We ran SCAN on trigonal PtAs in P-3m1, No. 164 (remark: doubtful: it includes the strain energy of another functional's geometry) and found that its formation energy from the elements is -0.54 eV/atom.
We ran MS-PBEl on tetragonal ordered KLiSe0.5Te0.5 in P4mm, No. 99 and found that its formation energy from the elements is -1.18 eV/atom.
We ran MACE-MPA-0 (machine-learned potential) on hexagonal VKI3 in P6_3/mmc, No. 194 (remark: not the ground state) and found that its formation energy from the elements is -0.98 eV/atom.
We ran MACE-MPA-0 (machine-learned potential) on Sc3As2Bi in P-3m1 and found that its formation energy from the elements is -1.13 eV/atom.
When tetragonal Ba3SiO5 in I4/mcm, No. 140 is calculated with r2SCAN+D3(BJ), the formation energy from the elements is -3.22 eV/atom.
We ran LDA on tetragonal BaO2 in I4/mmm, No. 139 and found that its formation energy from the elements is -2.25 eV/atom. Measurements on it find a formation enthalpy of -634.2 kJ/mol (298 K, Kubaschewski thermochemical tables).
We ran r2SCAN on hexagonal LiKSe in P-6m2, No. 187 and found that its formation energy from the elements is -1.35 eV/atom.
We ran PBEsol on trigonal CdLiRbO2 in P3m1, No. 156 and found that its formation energy from the elements is -1.31 eV/atom.
When monoclinic ordered BiPTe2I0.5Br1.5 in Cm, No. 8 is calculated with r2SCAN+D3(BJ), the formation energy from the elements is -0.35 eV/atom.
When orthorhombic AgIr2Sc3 in Cmmm, No. 65 is calculated with PBEsol, the formation energy from the elements is -0.77 eV/atom.
When CaMn2As2 in P-3m1 is calculated with rev-vdW-DF2 (remark: not the ground state; doubtful: it includes the strain energy of another functional's geometry), the formation energy from the elements is -0.32 eV/atom.
When tetragonal AuK5O2Te in P4/mmm, No. 123 is calculated with r2SCAN, the formation energy from the elements is -1.23 eV/atom.
We ran PBEsol on tetragonal TaLuO4 in I-4m2, No. 119 and found that its formation energy from the elements is -3.23 eV/atom.
When triclinic GaHgF4 in P-1, No. 2 is calculated with r2SCAN+D3(BJ), the formation energy from the elements is -2.33 eV/atom.
We ran WC on cubic SnInCu in F-43m, No. 216 (remark: doubtful: it includes the strain energy of another functional's geometry) and found that its formation energy from the elements is -0.03 eV/atom.
When orthorhombic PdTiSi2 in Pmn2_1, No. 31 is calculated with PBEsol, the formation energy from the elements is -0.61 eV/atom.
We ran MACE-MPA-0 (machine-learned potential) on monoclinic NbScSr2O6 in C2/m, No. 12 and found that its formation energy from the elements is -3.25 eV/atom.
When triclinic ordered SiSbTe1.5Se1.5 in P1, No. 1 is calculated with MACE-MPA-0+D3(BJ) (machine-learned potential), the formation energy from the elements is -0.21 eV/atom.
We ran r2SCAN+SOC on NbAu2Ag in P4/mmm and found that its formation energy from the elements is -0.14 eV/atom.
We ran r2SCAN on Mo4InC2As in P-6m2 and found that its formation energy from the elements is -0.09 eV/atom.
We ran MS2 on orthorhombic WLaN3 in Cmcm, No. 63 (remark: doubtful: it includes the strain energy of another functional's geometry) and found that its formation energy from the elements is -0.95 eV/atom.
When tetragonal RhLaSi in P4/nmm, No. 129 is calculated with BEEF-vdW, the formation energy from the elements is -0.92 eV/atom.
When FrPdO2 in Cmcm is calculated with HSE06, the formation energy from the elements is -0.70 eV/atom.
When orthorhombic Zn5MgTe6 in Pmm2, No. 25 is calculated with N12, the formation energy from the elements is -0.44 eV/atom.
We ran r2SCAN on rhombohedral SbAlF6 in R-3, No. 148 and found that its formation energy from the elements is -3.07 eV/atom.
When rhombohedral GaRhSr2 in R3m, No. 160 is calculated with r2SCAN+SOC, the formation energy from the elements is -0.52 eV/atom.
We ran HSE06 on Co8RhPt in P4/m and found that its formation energy from the elements is -0.28 eV/atom.
We ran LDA on AgGaTe2 in P3m1 (remark: doubtful: it includes the strain energy of another functional's geometry) and found that its formation energy from the elements is 0.08 eV/atom. Measurements on AgGaTe2 (I-42d) find a formation enthalpy of -140.2 kJ/mol.
We ran optB88-vdW on Ga2GeSe in I-42d (remark: doubtful: it includes the strain energy of another functional's geometry) and found that its formation energy from the elements is -0.29 eV/atom.
When trigonal RuFeCaBa3O9 in P3m1, No. 156 is calculated with HSE06, the formation energy from the elements is -2.11 eV/atom.
We ran LDA on tetragonal MgBaAsH in P4/nmm, No. 129 and found that its formation energy from the elements is -0.97 eV/atom.
When HfTa3Ga4Sb4 in I4mm is calculated with HSE06, the formation energy from the elements is -0.26 eV/atom.